DFT (r2SCAN) run on TiAg intermetallic in No. 51, +2.4% biaxial strain parallel to (010) (remark: doubtful) finished: energy relative to the unstrained cell = 9.905 meV/atom
optB88-vdW run on calcium tantalum nitride CaTaN₂ in No. 166 finished: formation energy = -1.6 eV/atom; vs measured: formation enthalpy = -643.7 kJ/mol (powder, high-temperature oxide melt drop solution calorimetry)
DFT (PBEsol) run on In4AlP5 in I-4m2 (remark: doubtful) finished: static dielectric constant = 13
DFT (PBEsol) run on MgGa2Se2Te2 in C2, +2% biaxial strain in the (100) plane, other dimensions held finished: lowest optical phonon at the zone centre (negative if imaginary) = 58.19 cm⁻¹, mean electronic relative permittivity = 7.908, long-wavelength refractive index (mean over directions) = 2.812
SOGGA run on LaAu₄In intermetallic in No. 216 finished: formation energy = -0.5 eV/atom
hybrid DFT (HSE06) run on Ta3Pt in Pm-3n finished: Poisson's ratio (Hill average) = 0.295, longitudinal speed of sound in a polycrystal = 4.736 km/s, transverse speed of sound in a polycrystal = 2.555 km/s, elastic Debye temperature = 329.1 K
HISS run on MoCuZn₂ intermetallic in No. 123 finished: calculated band gap = 0.0 eV
hybrid DFT (HSE06) run on ordered Mg₀.₂₅Cd₀.₇₅S₀.₂₅Te₀.₇₅ in No. 156 finished: formation energy = -0.8 eV/atom
DFT (r2SCAN) run on niobium tungsten vanadium carbide NbW₃VC₅ in No. 156 finished: density of states within about 0.2 eV of the Fermi level = 0.477 states/eV per atom
HISS run on MoRu₂Zn intermetallic in No. 225, at p = 10 GPa (remark: without LO-TO splitting) finished: highest zone-center phonon frequency = 276 cm-1
rigid-ion Morse (force field) run on zirconium tin oxide ZrSnO₄ in No. 119, +1.6% biaxial strain parallel to (001) (remark: without LO-TO splitting) finished: highest zone-center phonon frequency = 822 cm-1
DFT (PBEsol) run on Co₅Pd intermetallic in No. 164 finished: density of states within about 0.2 eV of the Fermi level = 1.092 states/eV per atom, spin polarisation near the Fermi level = -70.50 %, largest spin moment on one atom = 1.773 μB
HISS run on SiSn in R3m finished: calculated band gap = 1.2 eV
DFT (PBEsol) run on ordered W₀.₅Mo₀.₅Si₀.₂₅Ge₁.₇₅ in No. 107 finished: density of states within about 0.4 eV of the Fermi level = 0.245 states/eV per atom, shear modulus (Hill average) = 151.4 GPa, Young's modulus (Hill average) = 358.9 GPa, highest zone-centre vibration of the computed cell = 341.5 cm⁻¹, energy of mixing from WMoGe4 and WMoSi4 in the P4/mmm structure = 11.74 meV/atom, Poisson's ratio (Hill average) = 0.186
DFT (r2SCAN) run on Mg₄PbSeTe₄ in No. 139, at p = 2 GPa finished: lattice constant a = 4.196 Å, lattice constant c = 29.58 Å, density = 5.700 g/cm³, mean distance to the nearest neighbour = 2.892 Å, shortest distance from Pb to its first shell of neighbours = 2.967 Å, longest distance from Pb to its first shell of neighbours = 3.101 Å
PET-OMat-S (machine-learned potential) run on ordered SrSe₀.₅Te₀.₅ in No. 123 finished: formation energy = -1.9 eV/atom
DFT (r2SCAN) run on Ti2NbFe2Pd in I4/mmm finished: calculated band gap = 0.0 eV
DFT (PBEsol) run on niobium tungsten silicide Nb₂WSi₆ in No. 21 finished: lowest optical phonon at the zone centre (negative if imaginary) = 145.3 cm⁻¹
DFT (r2SCAN) run on silver fluoride AgF in No. 194, -1.2% biaxial strain parallel to (0001) finished: energy relative to the unstrained cell = 0.609 meV/atom, mean in-plane stress, positive in tension = -0.593 GPa
SOGGA run on potassium lanthanum sulfide KLaS₂ in No. 166, under uniaxial strain of +3% in the [1-100] direction finished: lowest optical phonon at the zone centre (negative if imaginary) = 93.10 cm⁻¹
MACE-MPA-0 (machine-learned potential) run on ordered AlP₀.₆As₀.₄ in No. 8, at p = 2 GPa finished: volume = 21 Å³/atom
DFT (PBEsol) run on calcium molybdenum oxide Ca₃MoO₆ in No. 12 finished: bulk modulus = 125 GPa
DFT (r2SCAN) run on tin lead oxide Sn₃PbO₆ in No. 146 finished: bulk modulus = 27 GPa
hybrid DFT (HSE06) run on AsGa₂InNSb in No. 8 finished: volume = 22 Å³/atom